Calculated properties

CaFe$_2$P$_2$ [I4/mmm] | GGA-PBE | formation energy: -0.84 eV per atom
Cd$_3$Ag$_3$AsP$_2$ [P$\bar{6}$] | PET-OMAD-S (machine-learned potential) | volume: 18.6 Å³ per atom
Sr$_4$Gd$_2$Pt$_6$O$_{13}$ [Fmmm] | PBE+U | formation energy: -1.91 eV per atom
anti-Ruddlesden-Popper Sr$_4$Sb$_2$O [I4/mmm], +4.5% shear strain between [100] and [001] | mBJ | calculated smallest direct gap: 1.551 eV
TiMoSi4 [P2/c] | GGA-PBEsol | formation energy: -0.59 eV per atom
Hf2ZrWN4 [P2/m] | GGA-PBEsol | density of states within about 0.2 eV of the Fermi level: 0.295 states/eV per atom
CdZnSeTe [P3m1] | GGA-PBEsol (remark: without LO-TO splitting) | highest zone-center phonon: 206 cm⁻¹
InGa$_2$P$_3$ [I$\bar{4}$m2], -3.6% uniaxial strain along [100] | GW (G0W0@PBE) | calculated smallest direct gap: 1.780 eV
Li6CdZn [R-3m], -1.2% biaxial strain in the (0001) plane | TPSS | density of states within about 0.2 eV of the Fermi level: 0.448 states/eV per atom | energy relative to the unstrained cell: 1.355 meV/atom | mean in-plane stress, positive in tension: -0.649 GPa
Cu$_2$CdSn [P$\bar{6}$m2], +2.4% biaxial strain in the (11-20) plane | GGA-PBEsol | volume: 18.0 Å³ per atom
TiCr$_2$Ge$_6$ [C222], -4.5% biaxial strain in the (001) plane, other dimensions held | GGA-PBE | magnetic moment: 0.21 μB per atom
LiAg7 [Fm-3m], -1.6% uniaxial strain along [110] | DFT-LDA | density of states within about 0.2 eV of the Fermi level: 0.273 states/eV per atom | energy relative to the unstrained cell: 1.720 meV/atom | uniaxial stress, positive in tension: -1.986 GPa
PbSrRu$_2$O$_6$ [Amm2] | DFT-LDA | formation energy: -1.82 eV per atom
double perovskite MgLa$_2$TiO$_6$, at 12 GPa | GGA-PBE | longest distance from O to its first shell of neighbours: 2.023 Å | change in volume: -6.971 %
H$_2$Sb$_2$HfO$_6$ [P$\bar{3}$m1] | MACE-MPA-0+D3(BJ) (machine-learned potential) | formation energy: -1.53 eV per atom
ZrTiGe$_2$ [Cmmm] | vdW-DF-C09 | volume: 17.4 Å³ per atom
Rb$_2$AgInBr$_6$ [Fm$\bar{3}$m], on the lattice of Cs2AgInBr6 | GGA-PBE (remark: doubtful: so small a gap may close between the k-points) | calculated band gap: 0.07 eV
WSSe [P$\bar{3}$m1] | HSE06@PBE | calculated band gap: 1.16 eV; vs experimental value: WSSe (P3m1): optical gap 1.89 eV (film, 1 layer, 4 K, reflectance contrast and photoluminescence)
Sb$_3$O$_7$F [Cmmm], +1% biaxial strain in the (010) plane | GGA-PBE | density of states within about 0.4 eV of the Fermi level: 0.092 states/eV per atom | energy relative to the unstrained cell: 3.176 meV/atom | mean in-plane stress, positive in tension: 4.204 GPa
HfVO$_4$ [Pmc2$_1$], -0.5% uniaxial strain along [001] | GGA-PBE | density of states within about 0.4 eV of the Fermi level: 0.189 states/eV per atom | spin polarisation near the Fermi level: 82.94 % | largest spin moment on one atom: 1.131 μB
Hf$_2$ZrGeSi$_2$N$_8$ [C2], -1% uniaxial strain along [010] | PET-OMAD-S (machine-learned potential) | energy relative to the unstrained cell: 0.701 meV/atom | uniaxial stress, positive in tension: -1.797 GPa
SrCaTi$_2$O$_6$ [P4mm], +3.6% biaxial strain in the (001) plane | GGA-PBEsol | calculated band gap: 1.73 eV
Mo$_2$SSe$_3$ [P3m1], +1.2% uniaxial strain along [0001] | DFT-LDA | volume: 19.2 Å³ per atom
CaY$_6$Li [P$\bar{6}$m2] | PET-OMAD-S (machine-learned potential) | elastic constant C44: 13.41 GPa